BeMg3Te4 (P-43m) | BEEF-vdW | volume 31.6 Å³/atom
Si7C (Cm) | HSE06 | volume 17.3 Å³/atom
MgCdS2 (R3m), under uniaxial strain of +1% in the [0001] direction | PBEsol | volume 23.7 Å³/atom
LaYPd2 (P4/mmm) | r2SCAN+SOC | volume 23.0 Å³/atom
CdZnSSe (P-6m2) | mBEEF | volume 20.0 Å³/atom
NbCuNi6 (Cmmm) | BEEF-vdW | volume 12.0 Å³/atom
Sr2NBr (strontium nitride bromide) (R3m) | PBEsol | volume 23.8 Å³/atom [experimental value: Sr2NBr (R-3m): volume 24.37 Å³/atom (diffraction)]
VCrPt4 (Pmmm), +3% uniaxial strain along [010] | HSE06 (remark: doubtful: the cells may be in different spin or electronic states, so their differences needn't come from the stated change) | volume 15.0 Å³/atom
Al2Ga2TeSSe4 (Pm) | PBEsol+D3(BJ) | volume 22.1 Å³/atom
BaHfAs2O8 (C2/m) | r2SCAN | volume 15.9 Å³/atom
Ta5MoN6 (P-62m) | r2SCAN | volume 10.7 Å³/atom
Sr3Ga2SnSi (Imm2) | HSE06 | volume 29.1 Å³/atom
MgPO3 (R-3) | r2SCAN | volume 9.4 Å³/atom
InSn (P4/mmm), under uniaxial strain of +2% in the [100] direction | r2SCAN+SOC (remark: doubtful: the k-mesh, or the interpolation on it, may be too coarse) | volume 27.1 Å³/atom
Co3IrPt8 (C2/m) | r2SCAN | volume 14.3 Å³/atom
LaNi2Ga2 (I4/mmm) | r2SCAN | volume 17.6 Å³/atom